Q: What does r2SCAN meta-GGA give for WMoO6 (C2/m)?
A: The volume is 13.1 Å³/atom.

Q: What does rigid-ion Morse (force field) give for MgZnO2 (P3m1) (-1% uniaxial strain along [0001])?
A: The volume is 11.8 Å³/atom.

Q: What does r2SCAN meta-GGA give for HfSiO₄ (P2₁, no. 4) (-3% equibiaxial strain in (001))?
A: The volume is 18.9 Å³/atom.
When unstrained HfSiO4 (I41/amd) is measured, the volume is 10.73 Å³/atom (diffraction).

Q: What does vdW-DF-C09 give for beta-CsCl?
A: The volume is 40.0 Å³/atom.
As measured, it has a volume of 43.24 Å³/atom (diffraction).

Q: What does GGA-PBE give for HfNb2N3 (P2/m) (at 5 GPa)?
A: The volume is 10.9 Å³/atom.

Q: What does GGA-PBE give for hexagonal CsMgCl₃ (P6₃/mmc, no. 194) (uniaxial [0001] strain of +1.5%)?
A: The volume is 30.4 Å³/atom.

Task: estimate the MACE-MPA-0 (machine-learned potential) result for half-Heusler DyPtBi.
Answer: volume 25.3 Å³/atom

Task: estimate the MACE-MPA-0 (machine-learned potential) result for Zn₄S₃O (P3m1, no. 156) (-1% equibiaxial strain in (0001)).
Answer: volume 18.0 Å³/atom